DFT results

Sr2GaTaO6 (space group I4/m), -0.5% biaxial strain in the (001) plane | DFT-PBE | lattice parameter a 5.591 Å | c 8.063 Å | theoretical density 6.877 g/cm3 | mean nearest-neighbour distance 2.124 Å | minimum first-shell distance around O 1.993 Å | d_max from O to its first coordination shell 2.030 Å [observed: unstrained Sr2GaTaO6 (I4/m): a = 5.575, c = 7.895 Å (298 K, diffraction)]
PdCu5Sn2 (space group Pm, No. 6) | DFT-PBEsol | N(E) within ~0.2 eV of E_F 0.304 states/eV per atom
gallium selenide, two-dimensional structure, biaxial strain ε_∥ = +2.25% | SCAN | CBM depth below vacuum 4.11 eV
ZrNbCN (space group P4/mmm, No. 123), ε_[001] = -1.5%, uniaxial | WC | N(E) within ~0.2 eV of E_F 0.358 states/eV per atom | average band velocity magnitude at E_F 7.878 10⁵ m/s | energy relative to the unstrained structure 5.823 meV/atom | uniaxial tensile stress (negative in compression) -10.69 GPa
4H-silicon carbide | HSE06@PBE | calculated energy gap 3.17 eV [observed: band gap = 3.2 eV (4H, scanning tunnelling spectroscopy)]
RbTl2Bi (space group Fm-3m, No. 225), (001)-plane biaxial strain: -0.8% | DFT-PBE | N(E) within ~0.2 eV of E_F 0.186 states/eV per atom | average band velocity magnitude at E_F 5.716 10⁵ m/s | energy relative to the unstrained structure 0.336 meV/atom | average in-plane normal stress (+ tensile, − compressive) -0.159 GPa
NaAu4Bi2 (space group R-3m, No. 166) | MACE-MPA-0 (machine-learned potential) | formation energy -0.07 eV per atom
Sr2TiMnO6 (space group P4/mmm, No. 123), at 4 GPa | DFT-PBE (remark: not the ground state) | net spin moment 0.30 Bohr magnetons per atom
zinc-blende gallium phosphide (space group F-43m, No. 216) | WC | volume 20.2 Å^3/atom [observed: volume = 20.24 Å³/atom (diffraction)]
wurtzite AlSb (space group P63mc), +0.5% biaxial strain in the (11-20) plane | DFT-PBE (remark: doubtful) | relative permittivity ε_r (electronic contribution, averaged over directions) 11.88 | long-wavelength refractive index n_∞ averaged over polarisation directions 3.447 [observed: unstrained AlSb (F-43m): electronic permittivity = 10.24 (300 K); unstrained AlSb (zincblende, F-43m): refractive index = 3.4 (300 K)]
MgPt (space group P213, No. 198) | DFT-PBE | lattice parameter a 5.089 Å | theoretical density 11.06 g/cm3 | mean nearest-neighbour distance 2.672 Å | minimum first-shell distance around Pt 2.672 Å | d_max from Pt to its first coordination shell 2.773 Å [observed: a = 4.86 Å (B20)]
Pt2Pd2GeSi (space group Cm, No. 8), ε_[010] = +1.2%, uniaxial | PET-MAD-S 1.6 (machine-learned potential) (remark: doubtful) | energy relative to the unstrained structure 0.923 meV/atom | uniaxial tensile stress (negative in compression) 1.511 GPa
HfNbN2 (space group P-6m2, No. 187), ε_[11-20] = +2%, uniaxial | DFT-r2SCAN | calculated energy gap 0.00 eV
AgI (space group Fm-3m), -0.8% biaxial strain in the (001) plane | DFT-PBEsol | theoretical density 7.339 g/cm3 | mean nearest-neighbour distance 2.968 Å | minimum first-shell distance around I 2.968 Å | d_max from I to its first coordination shell 3.014 Å | (001) out-of-plane strain 0.739 % [observed: unstrained AgI (iodyrite, P63mc): density = 5.7 g/cm³]
Ba3ZrTi2O9 (space group Cmmm, No. 65), ε_[100] = +1.5%, uniaxial | DFT-PBE | lattice parameter a 5.861 Å | cell parameter along the b axis 17.27 Å | c 4.097 Å | theoretical density 5.951 g/cm3 | mean nearest-neighbour distance 2.174 Å | minimum first-shell distance around O 1.982 Å
In4AlAsSb4 (space group R3m, No. 160) | PET-OMAD-S (machine-learned potential) | G_H 23.32 GPa | Young's modulus (Voigt–Reuss–Hill average) 59.99 GPa | elastic stiffness coefficient c11 82.95 GPa | elastic stiffness coefficient c12 31.68 GPa | elastic stiffness coefficient c13 25.99 GPa | elastic stiffness coefficient c33 87.42 GPa